Calculated properties

With r2SCAN+SOC, we obtain for the (001) surface of SrLaCo in Cmcm (5.9 Å film) a theoretical band gap of 0.0 eV.
With DFT-HSE06, we obtain for the (010) facet of CoCu4Al5 intermetallic in C2/m, no. 12 (6.0 Å thin film) a theoretical band gap of 0.0 eV.
With r2SCAN+rVV10, we obtain for the (001) facet of BaNiGa2 intermetallic in Cmcm, no. 63 (3.5 Å thin film) a theoretical band gap of 0.0 eV.
Calculations on Al5P2As2Sb in Cm, no. 8 with BEEF-vdW yield a theoretical band gap of 1.1 eV.
With r2SCAN+D3(BJ), we obtain for a 2D sheet of arsenic(III) oxide in C2, no. 5 (N = 4 layers) a theoretical band gap of 3.8 eV. In experiments on bulk As2O3 (monoclinic, P21/c), the band gap is 4.0 eV.
With rev-vdW-DF2, we obtain for the (110) facet of CaNbRh2 intermetallic in P4/mmm, no. 123 (8.9 Å thin film) a theoretical band gap of 0.0 eV.
With DFT-r2SCAN, we obtain for InAl4P2Sb3 in Cm a theoretical band gap of 1.0 eV.
Calculations on calcium nitride hydride in Fd-3m, no. 227 with DFT-HSE06 yield a theoretical band gap of 2.5 eV.
With DFT-HSE06, we obtain for the (001) surface of CV2 in Pbcn (5.0 Å film) a theoretical band gap of 0.0 eV. Measurements on bulk VC0.5 (alloy, orthorhombic, Pbcn) find a band gap of 0 eV (a metal, no gap).
With DFT (LDA), we obtain for Ti2FeAl3 intermetallic in P63/mmc, no. 194 a theoretical band gap of 0.0 eV.
Calculations on the (110) facet of Mg2La3In intermetallic in P4/mmm, no. 123 (8.3 Å thin film) with DFT-HSE06 yield a theoretical band gap of 0.0 eV.
With DFT-HSE06, we obtain for BaMgGe (barium magnesium germanide) in P213, no. 198 a theoretical band gap of 0.8 eV.
With DFT-HSE06, we obtain for a (100)-oriented film of MnCo4Ni4 intermetallic (approximately 11 Å thick, indexed in the ordered unit cell, with Pt on the outermost Ni sites) a theoretical band gap of 0.0 eV.
With DFT-HSE06, we obtain for the K2NaTiOF5 (100) surface in I4mm, no. 107 (8.8 Å thin film) a theoretical band gap of 5.9 eV.
Calculations on VHf2NbC4 (vanadium hafnium niobium carbide) in C2/m, no. 12 with DFT-HSE06 yield a theoretical band gap of 0.0 eV.
With DFT-PBEsol, we obtain for the alpha-lithium magnesium nitride (110) surface in F-43m, no. 216 (8.8 Å thin film) a theoretical band gap of 1.3 eV. As measured, bulk LiMgN (alloy, Fm-3m) has a band gap of 3.2 eV (photoacoustic spectroscopy).